Calculated properties

formula; space group; case; observed; functional; remark; result
La2MoO2; I4/mmm; -; -; DFT (r2SCAN); -; volume 22.3 Å³ per atom
monoclinic ordered PbS₀.₂Se₀.₈; C2/m; under biaxial strain of -1% in the (001) plane; -; DFT (r2SCAN); -; volume 28.5 Å³ per atom
trigonal SnMo₃S₆Te₂; P3m1; -; -; HSE06+D3(BJ); doubtful: it includes the strain energy of another functional's geometry; formation energy -0.57 eV per atom
monoclinic Zr₂InSe₄; P2/m; -; -; MACE-MPA-0 (machine-learned potential); -; "shear modulus (Hill average) 18.46 GPa; Young's modulus (Hill average) 45.29 GPa; Poisson's ratio (Hill average) 0.227; longitudinal speed of sound in a polycrystal 3.208 km/s; transverse speed of sound in a polycrystal 1.906 km/s; elastic Debye temperature 205.4 K"
rhombohedral TaNb₂Co₈Al; R3m; uniaxial strain ε = +0.5% along [0001]; -; DFT (PBEsol); -; "lattice constant a 4.659 Å; lattice constant c 22.98 Å; density 9.978 g/cm³; mean distance to the nearest neighbour 2.445 Å; shortest distance from Al to its first shell of neighbours 2.713 Å; longest distance from Al to its first shell of neighbours 2.847 Å"
Li2SiO3; Cmc21; -; volume 9.83 Å³/atom (298 K, diffraction); DFT (r2SCAN); -; volume 9.7 Å³ per atom
tetragonal MgPb₃S₂SeTe; I4mm; -; -; DFT (r2SCAN); -; "lattice constant a 6.005 Å; lattice constant c 25.08 Å; density 6.731 g/cm³; mean distance to the nearest neighbour 2.772 Å; shortest distance from Mg to its first shell of neighbours 2.464 Å; longest distance from Mg to its first shell of neighbours 2.580 Å"
orthorhombic Sc₄SiSe₃; Cmmm; -; -; MS2; -; density of states within about 0.2 eV of the Fermi level 0.415 states/eV per atom
trigonal In₈N₃As₄P; P3m1; -; -; hybrid DFT (HSE06); doubtful: it includes the strain energy of another functional's geometry; formation energy 0.02 eV per atom
rhombohedral YGaN₂; R3̄m; -; -; DFT (r2SCAN); -; "density 6.469 g/cm³; mean distance to the nearest neighbour 2.258 Å; lattice constant a 3.286 Å; lattice constant c 15.37 Å; mean distance from the Y site to its 6 nearest neighbours 2.358 Å"
Ti5ZnTl2; I4/mmm; -; -; MN12-L; -; density of states within about 0.2 eV of the Fermi level 0.980 states/eV per atom
tetragonal TiMnPd₆; P4/mmm; -; -; DFT (LDA); without LO-TO splitting; highest zone-center phonon frequency 233 cm⁻¹
hexagonal MoAu₅; P6̄2m; -; -; SevenNet-l3i5 (machine-learned potential); -; bulk modulus 123 GPa
cubic MgBe₃Se₄; P4̄3m; -; -; PET-OMAD-S (machine-learned potential); without LO-TO splitting; highest zone-center phonon frequency 540 cm⁻¹
Rb2PbTe2; Ibam; -; -; MN15-L; -; calculated band gap 1.52 eV
cubic MoMnFeZn; F4̄3m; -; -; DFT (PBEsol); without LO-TO splitting; highest zone-center phonon frequency 260 cm⁻¹
hexagonal IrGa₂Al₆; P6̄2m; -; -; hybrid DFT (HSE06); -; "density of states within about 0.2 eV of the Fermi level 0.227 states/eV per atom; shear modulus (Hill average) 46.40 GPa; Young's modulus (Hill average) 119.3 GPa; elastic constant C11 189.6 GPa; elastic constant C12 53.21 GPa; elastic constant C13 67.35 GPa"
monoclinic C₆H₁₀S₆; C2; at 6 GPa; -; GW (G₀W₀@HSE06); -; calculated smallest direct gap 3.400 eV
C28H16S2; P21/c; at 3 GPa; -; rVV10; without LO-TO splitting; highest zone-center phonon frequency 3220 cm⁻¹
trigonal YSc₄GaN₆; P3m1; in the unit cell of YSc₄InN₆; -; DFT (PBEsol); -; "elastic constant C33 368.3 GPa; elastic constant C44 80.73 GPa; Poisson's ratio (Hill average) 0.267; longitudinal speed of sound in a polycrystal 7.685 km/s; transverse speed of sound in a polycrystal 4.335 km/s; elastic Debye temperature 629.0 K"
PdAg2S; Cmcm; -; -; hybrid DFT (HSE06); -; density of states within about 0.2 eV of the Fermi level 0.075 states/eV per atom
tetragonal Ca₄BiSe₂Cl; I4/mmm; -; -; DFT (PBEsol); -; calculated band gap 1.02 eV
Mo₃AlC₂ MAX phase; -; -; -; TPSS; -; density of states within about 0.4 eV of the Fermi level 0.724 states/eV per atom
Au4Sn2BiSb; P2; -; -; DFT (PBEsol); -; formation energy -0.08 eV per atom